Task: estimate the DFT-PBEsol result for Sb2Sc5N7 in I-4m2, #119.
Answer: ΔHf -0.95 eV per atom

Task: estimate the DFT-PBE result for TiWCo6 in P4/mmm, #123.
Answer: ΔHf -0.18 eV per atom

Task: estimate the MACE-MPA-0 (machine-learned potential) result for PbReO3 in P63mc, #186 (remark: doubtful: it relaxed to a cell whose proportions differ from the given one's by over 8%).
Answer: ΔHf -1.31 eV per atom

Q: What does MACE-MPA-0 (machine-learned potential) give for CoRu3Si8 in Pmmm, #47 (remark: doubtful: it relaxed to a cell whose proportions differ from the given one's by over 8%)?
A: The ΔHf is -0.38 eV per atom.

Q: What does RPBE give for Li2Be2SiS in P4mm, #99 (remark: doubtful: it includes the strain energy of another functional's geometry)?
A: The ΔHf is -0.35 eV per atom.

Task: estimate the DFT (LDA) result for Pb2SiC in P-6m2, #187.
Answer: ΔHf 2.17 eV per atom

Task: estimate the DFT (LDA) result for TaWS3Te in P3m1 (remark: doubtful: it includes the strain energy of another functional's geometry).
Answer: ΔHf -0.88 eV per atom

Q: What does SevenNet-0+D3(BJ) (machine-learned potential) give for KSb2NbO6 in P4mm, #99?
A: The ΔHf is -1.71 eV per atom.

Q: What does DFT-PBE give for AgAuPd2In8 in P422, #89 (remark: doubtful: it includes the strain energy of another functional's geometry)?
A: The ΔHf is -0.20 eV per atom.

Task: estimate the MACE-MPA-0+D3(BJ) (machine-learned potential) result for ZnScAlO4 in Imma, #74.
Answer: ΔHf -2.92 eV per atom

Q: What does DFT (LDA) give for Hf3Zr4Si in Pmm2 (remark: doubtful: it includes the strain energy of another functional's geometry)?
A: The ΔHf is -0.08 eV per atom.

Q: What does RPBE give for PdNiS2 in Pmm2, #25 (remark: doubtful: it includes the strain energy of another functional's geometry)?
A: The ΔHf is -0.24 eV per atom.

Q: What does DFT-PBEsol give for Ca2SbNbTe6 in P-3m1, #164?
A: The ΔHf is -0.41 eV per atom.

Task: estimate the PBE+U result for KCr3TaO9 in Pmn21.
Answer: ΔHf -2.36 eV per atom

Q: What does DFT-PBEsol give for HfVN2 in R-3m?
A: The ΔHf is -1.55 eV per atom.

Q: What does DFT-PBEsol give for ordered PbS0.2Te0.8 in I4/mmm, #139?
A: The ΔHf is -0.38 eV per atom.

Task: estimate the DFT (LDA) result for GeBi2Sb2S7 in P3m1, #156 (remark: doubtful: it includes the strain energy of another functional's geometry).
Answer: ΔHf -0.37 eV per atom

Q: What does DFT-PBE give for ordered Mn3Ge0.5Si0.5 in P4/mmm, #123 (remark: not the ground state)?
A: The ΔHf is -0.13 eV per atom.

Task: estimate the DFT-PBE result for MgCu2O4 in I41/amd, #141.
Answer: ΔHf -1.08 eV per atom

Task: estimate the DFT-PBE result for Ba3HfTi2O9 in Cm, #8 (remark: doubtful: it includes the strain energy of another functional's geometry).
Answer: ΔHf -3.19 eV per atom

Task: estimate the MACE-MPA-0 (machine-learned potential) result for ordered Sn0.5Si0.5Se2 in I-4, #82.
Answer: ΔHf -0.39 eV per atom

Q: What does r2SCAN+rVV10 give for Hf2NbO6 in P-3m1, #164 (remark: doubtful: it includes the strain energy of another functional's geometry)?
A: The ΔHf is -3.43 eV per atom.

Task: estimate the DFT-PBEsol result for Au3CuSn4 in P2/m.
Answer: ΔHf -0.17 eV per atom

Q: What does SCAN give for MnFe2Pt in P3m1, #156 (remark: doubtful: it includes the strain energy of another functional's geometry)?
A: The ΔHf is 0.02 eV per atom.

Task: estimate the SevenNet-l3i5 (machine-learned potential) result for Ti6CP5 in P2/m, #10.
Answer: ΔHf -1.13 eV per atom

Task: estimate the r2SCAN+rVV10 result for Sn3Zr3C4Ge2 in P3m1 (remark: doubtful: it includes the strain energy of another functional's geometry).
Answer: ΔHf 0.14 eV per atom

Q: What does DFT-PBE give for CrFe3 in P4/mmm, #123 (remark: doubtful)?
A: The ΔHf is 0.09 eV per atom.

Q: What does MACE-MPA-0 (machine-learned potential) give for InGaSeTe in P4mm, #99?
A: The ΔHf is -0.08 eV per atom.

Task: estimate the DFT-PBE result for monoclinic HfO2 in P21/c (remark: doubtful: it includes the strain energy of another functional's geometry).
Answer: ΔHf -3.53 eV per atom
Experiment gives it a formation enthalpy of -1145 kJ/mol, or -3.955 eV/atom (298 K, Barin thermochemical tables).

Task: estimate the SevenNet-l3i5 (machine-learned potential) result for PbSnCSe in R3m, #160 (remark: doubtful: it includes the strain energy of another functional's geometry).
Answer: ΔHf 0.53 eV per atom

Task: estimate the DFT-PBEsol result for HfZr3O8 in C2/m.
Answer: ΔHf -3.49 eV per atom

Q: What does TPSS give for LiCrAsI in P3m1, #156 (remark: doubtful: it includes the strain energy of another functional's geometry)?
A: The ΔHf is -0.44 eV per atom.